Formula & Symmetry & experiment & Theory & Result \\
\hline
monoclinic strontium monoaluminate & - & optical gap = 6.5 eV (onset of fundamental absorption in VUV spectra) & HSE06 & theoretical smallest direct gap 6.04 eV \\
LiY2AgTe4 & P-4 & - & HSE06 & theoretical smallest direct gap 1.39 eV \\
LiAl5Te8 & P-42m & - & HSE06 & theoretical smallest direct gap 1.88 eV; theoretical E_gap with SO coupling 1.87 eV \\
anatase-type SnO2 & I41/amd & SnO2 (P42/mnm): band gap = 3.6 eV (0 K); SnO2 (tetragonal, P42/mnm): band gap = 3.6 eV, density = 6.85 g/cm³ (298 K) & HSE06 & theoretical smallest direct gap 3.95 eV; theoretical E_gap with SO coupling 3.47 eV; calculated density 6.17 g/cc; E_hull (compound itself excluded from the hull) 67 meV per atom \\
Ba2BiRhO5 & Cmcm & - & HSE06 & theoretical smallest direct gap 1.03 eV; theoretical E_gap with SO coupling 0.98 eV \\
BaCaZn2Ga2O7 & Pna21 & - & HSE06 & theoretical smallest direct gap 4.04 eV \\
YCu2ScTe2Se2 & P21/m & - & HSE06 & theoretical smallest direct gap 1.18 eV; theoretical E_gap with SO coupling 0.82 eV; calculated density 5.69 g/cc; E_hull (compound itself excluded from the hull) 52 meV per atom \\
wadeite-type Rb2HfSi3O9 & - & - & HSE06 & theoretical smallest direct gap 6.88 eV \\